Cu4OS (P-43m); DFT-PBEsol (remark: without LO-TO splitting); highest optical phonon frequency at Γ: 603 cm-1
Pb2WTeO8 (I-4, no. 82); DFT (r2SCAN); E_form: -1.63 eV atom⁻¹
MoAl (Cmmm, no. 65); PET-MAD-S 1.6 (machine-learned potential) (remark: doubtful: it relaxed to a cell whose proportions differ from the given one's by over 8%); cell volume per atom: 15.1 Å³/atom
P-Cu2WS4, +3% biaxial strain in the (001) plane; PET-OMAD-S+D3(BJ) (machine-learned potential); energy relative to the unstrained structure: 14.38 meV/atom; avg. in-plane stress (+ = tension): 3.724 GPa
CdSnO2 (P4/nmm, no. 129), at 0.5 GPa; optB88-vdW; cell volume per atom: 17.2 Å³/atom
LaTiO3 (Pm-3m, no. 221), on the lattice of LaCoO3; DFT-PBEsol; average DOS within approximately ±0.2 eV of the Fermi level: 0.359 states/eV per atom
HfMoP2 (Imm2), -2.4% uniaxial strain along [001]; SCAN; calculated band gap Eg: 0.00 eV
In2GaN3 (Pm); DFT-PBEsol; cell parameter a: 5.926 Å; b-axis lattice constant: 3.398 Å; c: 8.365 Å; ρ: 6.729 g/cm3; mean nearest-neighbor separation: 2.034 Å; angle β between the conventional lattice vectors a and c: 90.36 deg
In2GaAs3 (P6_3mc, no. 186), -0.5% biaxial strain in the (0001) plane; DFT (LDA); energy relative to the unstrained structure: 0.541 meV/atom; avg. in-plane stress (+ = tension): -0.676 GPa
La2RuAlO6 (P4/mmm, no. 123), at 3 GPa; CHGNet 0.3.0 (machine-learned potential); cell volume per atom: 11.7 Å³/atom
CdSc2S4 (P1, no. 1); MACE-MPA-0 (machine-learned potential); aggregate shear-wave velocity VS: 1.953 km/s; Debye characteristic temperature from elastic data: 216.0 K
ordered ZnS0.5Se0.5 (P3m1, no. 156), +0.75% biaxial strain in the (0001) plane; Stillinger-Weber (force field); cell volume per atom: 21.6 Å³/atom
CdS (P6_3mc, no. 186), on the lattice of CdSe; DFT-PBE (remark: without LO-TO splitting); highest optical phonon frequency at Γ: 231 cm-1 [observed: CdS (F-43m): highest zone-centre phonon 246 cm⁻¹ (film, 4.1 nm, 100 K, in situ resonant Raman)]
Cs2MnSe2 (Ibam, no. 72); MACE-MPA-0 (machine-learned potential); cell volume per atom: 37.5 Å³/atom [observed: volume 36.33 Å³/atom (diffraction)]
CaMgNH (I4_1md, no. 109); DFT-PBEsol (remark: doubtful); mh* (harmonic average over directions): 1.259 m_e
GaAlNSb (P3m1, no. 156); SevenNet-l3i5 (machine-learned potential); cell volume per atom: 18.8 Å³/atom
Lu2GaYO6 (P-6m2, no. 187); MACE-MPA-0+D3(BJ) (machine-learned potential); E_form: -3.34 eV atom⁻¹
InBN2 (Cm), +3% uniaxial strain along [010]; DFT (r2SCAN); maximum distance from N to its first-shell neighbors: 1.570 Å; mean lateral strain ε_lat: -0.612 %
NaCl-type ScAs; DFT-PBE; DOS at the Fermi level: 0.134 states/eV per atom; isotropic shear modulus μ (Hill approximation): 53.90 GPa; VRH-averaged elastic modulus E: 133.7 GPa; elastic stiffness c11: 192.3 GPa; elastic stiffness c12: 32.61 GPa; elastic stiffness c44: 41.23 GPa
AgCu2Al (R3m, no. 160); MACE-MPA-0 (machine-learned potential); bulk modulus: 101 GPa
ordered Si0.5Ge0.5 (Cm, no. 8), at 3 GPa; DFT-PBE; cell parameter a: 14.06 Å; b-axis lattice constant: 3.929 Å; c: 6.445 Å; ρ: 3.788 g/cm3; mean nearest-neighbor separation: 2.374 Å; d_min(Ge–first shell): 2.363 Å
InB5N6 (Amm2); HSE06@PBE; calculated band gap Eg: 1.72 eV
In5AgTe3 (P-62m, no. 189); DFT-PBE (remark: doubtful: it includes the strain energy of another functional's geometry); E_form: -0.04 eV atom⁻¹
YCr6Ge6 (P6/mmm, no. 191), +1% uniaxial strain along [0001], other dimensions held; PET-OMAD-S (machine-learned potential); energy relative to the unstrained structure: 1.496 meV/atom; axial stress under uniaxial loading (tensile positive): 3.443 GPa
VSnO4 (Pnc2, no. 30); DFT-PBE; lowest optical phonon frequency at Γ (imaginary shown as negative): 130.8 cm-1
PbHfS3 (Pm-3m, no. 221), on the lattice of PbVS3; DFT (r2SCAN); mean nearest-neighbor separation: 2.520 Å; average distance from the Hf site to its 6 nearest neighbors: 2.327 Å
WS2, two-dimensional (2D) nanosheet, -1% biaxial strain in its plane; DFT-PBE; mean nearest-neighbor separation: 2.413 Å; thickness t measured between outermost atomic centres: 3.166 Å; d_min(S–first shell): 2.413 Å; maximum distance from S to its first-shell neighbors: 2.413 Å
VMoCo2Si2 (Pmn2_1, no. 31), +0.75% biaxial strain in the (001) plane; PET-MAD-S 1.6 (machine-learned potential); energy relative to the unstrained structure: 1.727 meV/atom; avg. in-plane stress (+ = tension): 3.038 GPa
PbGe7 (P3m1, no. 156); DFT-PBEsol; E_form: 0.11 eV atom⁻¹
PtPb2 (I4/mmm, no. 139); PBE+D3(BJ); mean nearest-neighbor separation: 2.961 Å; cell parameter a: 3.403 Å; c: 12.51 Å; average distance from the Pb site to its 4 nearest neighbors: 2.961 Å
ordered ZnSnP1.5As0.5 (C2, no. 5); GLLB-SC; effective mass of electrons: 0.08 m_e
ordered CsCl0.5Br0.5 (P4mm, no. 99); DFT-PBE; cell parameter a: 4.293 Å; c: 25.80 Å; ρ: 3.993 g/cm3; mean nearest-neighbor separation: 3.706 Å; d_min(Br–first shell): 3.757 Å; maximum distance from Br to its first-shell neighbors: 3.762 Å